First-principles data

Lu2Eu2Ni2C5 (space group #25); PBE+U; magnetic moment: 1.27 μB per atom
VFeC (space group #156), +1.6% uniaxial strain along [0001]; revPBE; magnetic moment: 0.47 μB per atom
Pd3Fe (space group #12), on the lattice of Ni3Fe; GGA-PBE; magnetic moment: 0.89 μB per atom [observed: unstrained Pd3Fe (Cu3Au type, Pm-3m): saturation moment per atom = 1.06 μB (300 K)]
Bi2ScFeO6 (space group #8); revTPSS; magnetic moment: 0.50 μB per atom
KFeSe2 (space group C2/c), +3% biaxial strain in the (001) plane, other dimensions held; GGA-PBE (remark: not the ground state); magnetic moment: 0.74 μB per atom
Mn2Fe3 (space group #69); GGA-PBEsol; magnetic moment: 1.58 μB per atom
Ni2SeO (space group #123), at 5 GPa; GGA-PBEsol (remark: doubtful); magnetic moment: 0.00 μB per atom
EuBi2Nb2O9 (space group #36); PBE+U; magnetic moment: 0.00 μB per atom
Sc2MnSe4 (space group #227), -3% uniaxial strain along [001]; r²SCAN; magnetic moment: 0.71 μB per atom [observed: unstrained Sc2MnSe4 (Fd-3m): saturation moment per atom = 0.6786 μB (single crystal, in a saturating field, 0.5 K, pulsed-field magnetization to 23 T)]
TiVO4 (space group #119), +1% biaxial strain in the (110) plane; GGA-PBE; magnetic moment: 0.17 μB per atom
MnCoSb2As2 (space group #6); r²SCAN; magnetic moment: 0.41 μB per atom
Mn2ZnTe3 (space group #164), -1.5% uniaxial strain along [0001]; HSEsol; magnetic moment: 1.61 μB per atom
CoAu2Ag (space group #25), +1% biaxial strain in the (001) plane; GGA-PBE; magnetic moment: 0.44 μB per atom
KNi3F7 (space group Imma); PBE+U; magnetic moment: 0.00 μB per atom
BaPbRu2O6 (space group #125); LAK; magnetic moment: 0.41 μB per atom
CsCl-type CoSi; GGA-PBEsol; magnetic moment: 0.24 μB per atom
Ge2MoCrTe6, freestanding sheet; GGA-PBE; magnetic moment: 0.60 μB per atom
shandite Co3Sn2S2; r²SCAN; magnetic moment: 0.14 μB per atom [observed: saturation moment per atom = 0.1286 μB (single crystal, 2 K, SQUID magnetometry)]
alpha-MoCl3, -3.6% biaxial strain in the (001) plane; DFT-LDA; magnetic moment: 0.00 μB per atom
MnFeAs (space group #129); r²SCAN; magnetic moment: 0.00 μB per atom
GdCoNi4 (space group #65); r²SCAN+rVV10; magnetic moment: 1.71 μB per atom
Pb2FeTaO6 (space group #225); PBE+U; magnetic moment: 0.00 μB per atom
EuAl2Sb4 (space group Pnma); PBE+U; magnetic moment: 1.00 μB per atom
Mg3MnTe4 (space group #115); DFT-LDA; magnetic moment: 0.00 μB per atom
MnPtSe2 (space group P-3m1); DFT-LDA; magnetic moment: 0.00 μB per atom
Mn2BiBr (space group #156), on the lattice of Mn2BiCl; GGA-PBE; magnetic moment: 0.00 μB per atom
NiFe (space group #129), -1% biaxial strain in the (110) plane; vdW-DF; magnetic moment: 1.57 μB per atom [observed: unstrained NiFe (alloy, Fm-3m): saturation moment per atom = 1.64 μB (magnetic induction)]
In2Mn2O7 (space group Fd-3m), spins alternating (001) planes; SCAN; magnetic moment: 0.00 μB per atom
CrPCl (space group P-6m2), at 6 GPa; rev-vdW-DF2; magnetic moment: 0.75 μB per atom
Mn6AgZnN2 (space group #123); LAK; magnetic moment: 1.94 μB per atom
Co2Pt2SiGe (space group #6); GGA-PBE; magnetic moment: 0.19 μB per atom
beta-FeB, -1.6% biaxial strain in the (001) plane; BLYP; magnetic moment: 0.55 μB per atom [observed: unstrained FeB (Pnma): saturation moment per atom = 0.56 μB (extrapolated to 0 K)]